Computed values

In the lab, C20H17N3O3 (P1) shows a volume of 10.45 Å³/atom (293 K, diffraction).
Q: What does MACE-MPA-0+D3(BJ) (machine-learned potential) give for C20H17N3O3 (space group P1) (remark: doubtful: it relaxed to a cell whose proportions differ from the given one's by over 8%)?
A: The volume is 10.2 Å³/atom.

Q: What does PBEsol give for TiMg$_{2}$PN$_{4}$ (space group No. 42)?
A: The volume is 11.3 Å³/atom.

Measurements on C3H9ClSi (P21/m) at ambient pressure find a volume of 11.72 Å³/atom (157 K, diffraction).
Q: What does HSE06+D3 give for C$_{3}$H$_{9}$ClSi (space group No. 11) (at 0.5 GPa)?
A: The volume is 10.6 Å³/atom.

Q: What does r²SCAN give for MgPbSe$_{2}$ (space group No. 12)?
A: The volume is 25.1 Å³/atom.

Task: estimate the EAM (force field) result for NiPd$_{4}$Co$_{5}$ (space group No. 156) (+1% uniaxial strain along [1-100]).
Answer: volume 12.8 Å³/atom

Q: What does HSE06 give for NbAu4 (space group I4/m)?
A: The volume is 17.3 Å³/atom.

Task: estimate the r²SCAN result for Rh$_{2}$SrBa$_{3}$O$_{9}$ (space group No. 164).
Answer: volume 15.6 Å³/atom

Q: What does MACE-MPA-0 (machine-learned potential) give for Zr$_{5}$Ge$_{3}$ (space group No. 193) (at 3 GPa)?
A: The volume is 19.3 Å³/atom.

Task: estimate the r²SCAN result for Ni$_{9}$TiZrY (space group No. 160) (-1% biaxial strain in the (0001) plane).
Answer: volume 12.8 Å³/atom

In experiments on unstrained Mg2V2O7 (P21/c), the volume is 11.74 Å³/atom (diffraction).
Task: estimate the HSE06 result for α-Mg2V2O7 (space group P21/c) (-1% uniaxial strain along [010]).
Answer: volume 11.7 Å³/atom

Q: What does MACE-MPA-0 (machine-learned potential) give for Pt$_{4}$Pd$_{2}$Co (space group No. 160)?
A: The volume is 15.1 Å³/atom.

Q: What does r2SCAN+rVV10 give for Ge$_{2}$SiC (space group No. 166) (at 2 GPa)?
A: The volume is 17.5 Å³/atom.

As measured, PdSe2 (Pbca) has a volume of 21.20 Å³/atom (diffraction).
Q: What does PBEsol give for 1T-palladium diselenide?
A: The volume is 19.2 Å³/atom.

Q: What does PBEsol give for Au$_{2}$NiCo$_{3}$Mn$_{2}$N (space group No. 42)?
A: The volume is 11.6 Å³/atom.

Q: What does PBEsol give for GaCrMoC (space group No. 164)?
A: The volume is 11.9 Å³/atom.

Q: What does r²SCAN give for GaNb$_{3}$N (space group No. 63) (-0.8% biaxial strain in the (001) plane)?
A: The volume is 14.4 Å³/atom.

Task: estimate the PET-OMat-S+D3(BJ) (machine-learned potential) result for ZnCd$_{5}$STe$_{5}$ (space group No. 156).
Answer: volume 31.9 Å³/atom

In the lab, AuCl3 (P21/c) shows a volume of 26.81 Å³/atom (diffraction).
Q: What does rev-vdW-DF2 give for AuCl3 (space group P21/c)?
A: The volume is 25.9 Å³/atom.

Q: What does r²SCAN give for La$_{4}$SeS$_{3}$O$_{4}$ (space group No. 8)?
A: The volume is 19.9 Å³/atom.

When CF5NS2 (P-1) at ambient pressure is measured, the volume is 15.72 Å³/atom (diffraction).
Q: What does r2SCAN+D3(BJ) give for CF$_{5}$NS$_{2}$ (space group No. 2) (at 4.5 GPa)?
A: The volume is 11.9 Å³/atom.

Task: estimate the r²SCAN result for GaSc3N3As (space group P3m1).
Answer: volume 16.2 Å³/atom

Q: What does PET-OMat-S (machine-learned potential) give for Pd$_{6}$TiSc (space group No. 123) (+1% biaxial strain in the (001) plane)?
A: The volume is 15.7 Å³/atom.

Q: What does PBEsol give for ordered Hf$_{0.5}$Zr$_{0.5}$Ga (space group No. 119)?
A: The volume is 18.4 Å³/atom.

Experimentally, unstrained Cs2TlCl5 (Pnma) has a volume of 32.49 Å³/atom (diffraction).
Q: What does r²SCAN give for Cs2TlCl5 (space group I4mm) (+0.75% uniaxial strain along [110])?
A: The volume is 37.1 Å³/atom.